Simulation summary

Within GGA-PBEsol, the (001) surface of orthorhombic NiGe (space group Pnma) (8.6 Å film) is found to have a surface energy of 1.69 J/m². ordered PbS$_{0.5}$Se$_{0.5}$ (space group Pmn2$_{1}$) was studied in GGA-PBEsol, where its volume equals 27.0 Å³ per atom. V$_{\mathrm{Zn}}$[0] in cubic rubidium trifluorozincate (35-site supercell) was studied in r²SCAN, where its net spin moment of the cell equals 2 μB and its largest spin moment on one atom equals 0.117 μB. Within PBE+D3, the (11-20) surface of CdZn$_{2}$Te$_{3}$ (space group P3m1) (t$_{film}$ = 6.5 Å) is found to have an ionization potential of 5.15 eV. TaNbAsP (space group Imm2) was studied in GGA-PBE (remark: without LO-TO splitting), where its top optical phonon equals 371 cm⁻¹. Within HSE06@PBE, a sheet of Sn2Pt2S7Se (space group Cm) (2 layers) is found to have a computed smallest direct gap of 2.325 eV. V$_{\mathrm{P}}$[0] (site 1 of 3) in Ga$_{5}$AlP$_{3}$As$_{3}$ (space group Pm) (24-site supercell) was studied in r²SCAN, where its mean outward shift of the defect site's first shell of neighbours equals -0.108 Å and its largest shift of a host atom equals 0.511 Å. Within HSE06@PBE, a two-dimensional crystal of CdBrI (space group P3m1) (2-layer stack) is found to have a computed band gap of 3.07 eV. S$_{\mathrm{N}}$ in w-boron nitride (1/18 substitution) was studied in GGA-PBEsol, where its substitution energy equals 8.29 eV. Within GGA-PBE, the (010) surface of ordered GaAs$_{0.8}$Sb$_{0.2}$ (space group Imm2) (t$_{film}$ = 10.2 Å) is found to have an ionization potential of 4.53 eV. Within HSE, the (110) surface of lead dichloride (space group Fm-3m) (t$_{film}$ = 9.8 Å) is found to have an ionization potential of 7.44 eV. The (110) surface of chalcopyrite copper indium disulfide (t$_{film}$ = 3.9 Å) was studied in GGA-PBE, where its ionization potential equals 5.36 eV. In experiments on CuInS2 (I-42d), the ionisation energy is 5.05 eV. AuBe5-type ZrNi$_{5}$ (space group F-43m) was studied in GGA-PBE, where its lattice constant a equals 6.706 Å. Experimentally, it has a = 6.71 Å (powder X-ray diffraction). A (110)-oriented film of iron rhodium (~10 Å thick) was studied in GGA-PBEsol, where its lattice constant a equals 2.963 Å, its lattice constant b equals 4.191 Å, its mean distance to the nearest neighbour equals 2.532 Å and its height between the outermost atoms equals 8.486 Å. Within MACE-MPA-0 (machine-learned potential), CoCrSi$_{2}$ (space group P2$_{1}$) is found to have a volume of 11.6 Å³ per atom. Hf$_{3}$Ti$_{3}$Cr$_{2}$N$_{8}$ (space group Immm) was studied in SCAN, where its density of states within about 0.4 eV of the Fermi level equals 0.359 states/eV per atom, its spin polarisation near the Fermi level equals 0.22 % and its largest spin moment on one atom equals 2.668 μB. Within GGA-PBE, the (100) surface of PdSeS (space group Pca2$_{1}$) (t$_{film}$ = 11.5 Å) is found to have a work function of 4.72 eV. Within r²SCAN, AIS (space group P3m1) is found to have a density of states within about 0.4 eV of the Fermi level of 0.126 states/eV per atom. Within MACE-MPA-0 (machine-learned potential), the (110) surface of PdNi$_{3}$ (space group Pmmm) (t$_{film}$ = 4.1 Å) is found to have a surface energy of 1.58 J/m². Within r2SCAN+rVV10, a two-dimensional crystal of ordered InSe$_{0.5}$S$_{0.5}$ (space group R3m) (2-layer stack) is found to have a computed smallest direct gap of 1.638 eV. TiCoNiAl (space group P4mm) was studied in GGA-PBEsol, where its lowest optical phonon at the zone centre (negative if imaginary) equals 158.8 cm⁻¹. The (10-10) surface of MgS (space group P63mc) (3.5 Å film) was studied in HSE06@PBE, where its electron affinity equals 3.37 eV. Within LDA (VWN), alpha-tin(II) selenide is found to have a computed smallest direct gap of 0.627 eV. Experimentally, it has a smallest direct gap of 1.2 eV (orthorhombic, 300 K). Within RPBE, the (10-10) surface of 4H-carborundum (H-passivated thin film, t = 10.7 Å) is found to have an ionization potential of 4.95 eV.